Simulation summary

rhombohedral MoCrB4 in R-3m, no. 166 / r2SCAN / crystallographic density Dx: 6.22 g/cm3 / energy relative to the most stable decomposition products: -2 meV atom⁻¹ / E_coh: 6.05 eV/atom / N(EF): 0.24 per eV per atom
CuAuCdO in Pc / r2SCAN / atomic volume: 14 Å³ per atom
AgGeF3 in P21/c / r2SCAN / calculated minimum vertical gap between the valence and conduction bands: 2.94 eV
orthorhombic Mn2PtAl in Pnma, no. 62 / r2SCAN / E_f: -0.6 eV/atom
NaCdBi in F-43m, (310) surface / r²SCAN+rVV10 (remark: perhaps lowered by a distortion) / surface energy σ: 0.5 J m-2
rhombohedral Ta4MnC5 in R-3m, no. 166 / r2SCAN / magnetic moment per atom: 0.2 μB per atom
orthorhombic NiW2O6 in Pbcn, no. 60 / r²SCAN+U / magnetic moment per atom: 0.0 μB per atom
Sr2YCoO5 in Pnma / r²SCAN+U / E_f: -2.8 eV/atom
Mn2GeTaSe6 in P-1 / r²SCAN+rVV10 / crystallographic density Dx: 6.12 g/cm3 / energy relative to the most stable decomposition products: 34 meV atom⁻¹ / E_coh: 4.26 eV/atom / N(EF): 0.09 per eV per atom
monoclinic AsS in C2/m, no. 12 / r²SCAN+rVV10 / E_f: -0.1 eV/atom [measured: AsS (α, realgar, P21/c): formation enthalpy = -36 kJ/mol (298.15 K)]
orthorhombic BaYO(BO3) in Pmma, no. 51 / r2SCAN / E_f: -3.2 eV/atom
tetragonal AgCuAl2S4 in I-4, no. 82 / AFQMC on cohesion (against r²SCAN) / cohesive energy correction ΔE_coh from AFQMC: 0.05 eV/atom
tetragonal CaCl2F8 in P4/mcc, no. 124 / r²SCAN+rVV10 / magnetic moment per atom: 0.0 μB per atom
CuAu-I-type MnPt / r2SCAN / elastic shear modulus: 95 GPa / Young's modulus (Y): 242 GPa
tetragonal TaV2Mo2C3 in I4/mmm, no. 139 / PBEsol / incompressibility: 292 GPa
rhombohedral MnSn(OH)6 in R-3, no. 148 / r²SCAN+rVV10 / crystallographic density Dx: 3.81 g/cm3 / energy relative to the most stable decomposition products: -24 meV atom⁻¹ / E_coh: 4.13 eV/atom [measured: MnSn(OH)6 (tetrawickmanite, P42/n): density = 3.79 g/cm³ (X-ray density)]
cubic Mo3Mn (2 1 0) surface in Fm-3m, no. 225 / r2SCAN / vacuum work function: 4.1 eV
Ti4MnInGa2 in P4/mmm, (100) surface / r2SCAN / vacuum work function: 4.4 eV
tetragonal ScRuN in P4/mmm, no. 123 / r2SCAN / E_f: -1.2 eV/atom
cubic RbPd2F6 in Fd-3m, no. 227 / r2SCAN / E_f: -1.8 eV/atom
tetragonal Sm2CrCo3Si4 (0 0 1) surface in P-4m2, no. 115 / r2SCAN / surface energy σ: 1.7 J m-2
orthorhombic K2PtAs2 in Cmcm, no. 63 / r2SCAN / incompressibility: 23 GPa
GaN in Pbam / r2SCAN / E_f: -0.6 eV/atom [measured: GaN (P63mc): formation enthalpy = -160 kJ/mol (298 K, thermochemical tables)]
orthorhombic RbK2LiGe2Si2 (0 1 3) surface in Pnma, no. 62 / r2SCAN (remark: perhaps lowered by a distortion) / surface energy σ: 0.4 J m-2
orthorhombic Ni3Cu3Te in Amm2, no. 38 / r2SCAN / E_f: 0.0 eV/atom
tetragonal NiIr in P4/mmm, no. 123 / r2SCAN / crystallographic density Dx: 16.72 g/cm3 / energy relative to the most stable decomposition products: 71 meV atom⁻¹ / E_coh: 5.84 eV/atom / N(EF): 0.86 per eV per atom
trigonal Sc4BBi2 in P-3m1, no. 164 / r2SCAN / atomic volume: 23 Å³ per atom
trigonal Zr2Nb3Fe7 in P-3m1, no. 164 / r2SCAN / calculated energy band gap: 0.0 eV
trigonal Th2SbON in P3m1, no. 156 / HSE06 / calculated minimum vertical gap between the valence and conduction bands: 0.44 eV
tetragonal Al2AsP (1 1 0) surface in I-42d, no. 122 / r2SCAN / surface energy σ: 0.9 J m-2
Ti4CrGa3 in I4/mcm / r2SCAN / incompressibility: 120 GPa
ThCo3 in R-3m / r2SCAN (remark: the magnetic order is undecided) / magnetic moment per atom: 0.8 μB per atom